Simulation summary

At the r2SCAN level, stannite Cu$_2$CdSnSe$_4$ (I$\bar{4}$2m) (+4.5% [001] uniaxial strain) shows an average lateral strain of -1.693 %.
According to LDA, rubidium scandium telluride (RbScTe$_2$) (R$\bar{3}$m) has a calculated minimum direct band gap of 1.243 eV.
At the BEEF-vdW level, intermetallic ScPt$_2$Ga (I$\bar{4}$m2) shows a density of states N(E) averaged over approximately E$_F$ ± 0.2 eV of 0.361 states/eV per atom and a Fermi-surface average of v$_F$ of 5.937 10⁵ m/s.
At the LDA level, Z-phase NbCrN (+2% [001] uniaxial strain) shows a volume of 10.8 Å³ per atom. Experiment gives unstrained NbCrN (P4/nmm) a volume of 11.36 Å³/atom (diffraction).
At the r2SCAN level, intermetallic ScIrSn (F$\bar{4}$3m) shows an electron-phonon mass enhancement parameter λ of 1.198 and a conduction-electron mean free path at room temperature of 2.159 nm.
At the r2SCAN level, lutetium indium oxide (Lu$_6$In$_2$O) (Fm$\bar{3}$m) (remark: doubtful: the result may have an error that comes from the set-up or the analysis) shows a compression modulus of 75 GPa.
At the PBEsol level, zinc indium selenide (Zn$_3$In$_2$Se$_6$) (R3) shows an electron band mass of 0.09 mₑ.
At the PBEsol level, Ca$_4$Si$_2$Se$_7$S (Pm) (+1.6% (100) biaxial strain, out-of-plane dimension fixed) shows a lowest zone-center optical phonon frequency (negative if imaginary) of 18.86 cm⁻¹, a mean high-frequency relative permittivity of 6.136 and a directionally averaged long-wavelength refractive index of 2.477.
At the PBEsol level, Cd4SSeTe2 (P3m1) shows a ΔE$_f$ of -0.46 eV per atom.
At the MACE-MPA-0 (machine-learned potential) level, bismuth antimonide (Bi$_7$Sb) (R3m) shows a volume of 36.5 Å³ per atom.
At the PBEsol level, CdCN$_2$ (R$\bar{3}$m) (+1.5% (11$\bar{2}$0) biaxial strain) (remark: without LO-TO splitting) shows a highest Γ-point phonon frequency of 2028 cm⁻¹.
At the rSCAN level, calcium zirconium oxide (CaZrO$_3$) (R3c) shows a calculated minimum direct band gap of 5.121 eV.
According to r2SCAN, LaLu3Se4F4 (Imm2) (remark: doubtful: the cell and its end members may not have kept one structure) has a mixing energy relative to LuSeF and LaSeF in the Cmcm structure of 30.64 meV atom⁻¹.
According to MS1, NaAg3ZrSe4 (P-43m) has a ΔE$_f$ of -0.76 eV per atom.
At the HSE12 level, intermetallic Sc$_3$IrIn$_2$Al$_3$ (P$\bar{6}$2m) shows a density of states N(E) averaged over approximately E$_F$ ± 0.2 eV of 0.278 states/eV per atom.
According to Stillinger-Weber (force field), CdZn$_4$SSe$_4$ (R3m) has a lowest zone-center optical phonon frequency (negative if imaginary) of 43.68 cm⁻¹.
At the SevenNet-0 (machine-learned potential) level, MgGa$_2$SiO$_6$ (I4/m) shows a ΔE$_f$ of -1.86 eV per atom.
According to optB88-vdW, half-Heusler ZrRhBi (+1% (001) biaxial strain) has a strain-induced change in total energy of 2.706 meV atom⁻¹ and an average in-plane stress (tensile positive) of 1.957 GPa.
At the revPBE0 level, Lu$_2$CN$_2$O$_2$ (P6$_3$/mmc) shows a calculated band gap of 6.05 eV.
At the PBEsol level, RuPtAgAl3 (Amm2) shows a density of states N(E) averaged over approximately E$_F$ ± 0.2 eV of 0.488 states/eV per atom, a Hill-averaged shear modulus G$_H$ of 55.68 GPa, a VRH Young's modulus of 149.2 GPa, a direction-averaged Drude plasma frequency of 4.365 eV, an orientation-averaged ρλ product of 12.54 10⁻¹⁶ Ω m² and an isotropic Poisson ratio (VRH) of 0.340.
According to PBEsol, lanthanum molybdenum oxide (La$_6$MoO$_{12}$) (R$\bar{3}$) (+1.5% (10$\bar{1}$0) biaxial strain, out-of-plane dimension fixed) has a lowest zone-center optical phonon frequency (negative if imaginary) of 77.53 cm⁻¹, a mean high-frequency relative permittivity of 4.987 and a directionally averaged long-wavelength refractive index of 2.233.
At the LDA level, calcium titanium tin oxide (Ca$_2$TiSnO$_6$) (Fm$\bar{3}$m) shows a largest normal-mode wavenumber at the simulation cell's Brillouin-zone center of 899.4 cm⁻¹.
At the HSE06+BSE level, thorium oxide (ThO$_2$) (Fm$\bar{3}$m) (under uniaxial strain of -2.25% in the [111] direction, other dimensions fixed) (remark: doubtful) shows a binding energy E$_b$ of the lowest-energy direct exciton of 0.501 eV and a refractive index at 589 nm including excitonic effects of 2.189. As measured, unstrained ThO2 (Fm-3m) has a refractive index of 2.1113 (at 589 nm).
At the rev-vdW-DF2 level, yttrium tantalum niobium selenide (Y$_2$TaNbSe$_8$) (C2) shows a density of states N(E) averaged over approximately E$_F$ ± 0.4 eV of 0.113 states/eV per atom.
At the PET-OMat-S (machine-learned potential) level, Mg5Ag3 (Cmmm) shows a Hill-averaged shear modulus G$_H$ of 24.05 GPa, a VRH Young's modulus of 62.57 GPa, an isotropic Poisson ratio (VRH) of 0.301, a longitudinal sound velocity v$_l$ (polycrystalline) of 4.202 km s⁻¹, a speed of sound (shear waves, polycrystal) of 2.242 km s⁻¹ and a Θ$_D$ (elastic) of 277.9 K.
According to PBEsol, cesium rubidium iridium sulfide (CsRb$_2$Ir$_3$S$_6$) (Cm) (remark: doubtful) has a harmonic average of the effective mass of holes over crystal directions of 0.906 mₑ.
According to r2SCAN, niobium vanadium iron antimonide (NbV$_3$Fe$_4$Sb$_4$) (P$\bar{4}$3m) has a harmonic average of the effective mass of holes over crystal directions of 0.955 mₑ, a largest normal-mode wavenumber at the simulation cell's Brillouin-zone center of 347.3 cm⁻¹ and a mixing energy relative to NbFeSb and VFeSb in the F$\bar{4}$3m structure of 11.47 meV atom⁻¹.
According to PBEsol, Sc2GaN3 (P2/m) has a Hill-averaged shear modulus G$_H$ of 139.3 GPa, a VRH Young's modulus of 342.3 GPa, an isotropic Poisson ratio (VRH) of 0.229, a longitudinal sound velocity v$_l$ (polycrystalline) of 8.713 km s⁻¹ and a speed of sound (shear waves, polycrystal) of 5.168 km s⁻¹.
According to HSE06, Mg$_3$BN$_3$ (P4/mmm) (-1.5% (001) biaxial strain) has a calculated band gap of 1.52 eV.
At the SevenNet-l3i5 (machine-learned potential) level, intermetallic TaW$_2$Ti (C2/m) shows a compression modulus of 217 GPa.
According to HSE12s, LiBO2 (I-42d) has a calculated band gap of 9.59 eV. When LiBO2 (P21/c) is measured, the optical gap is 7.56 eV (vacuum-UV transmission cutoff).
At the SCAN level, InGaP2 (P3m1) shows a volume of 22.8 Å³ per atom.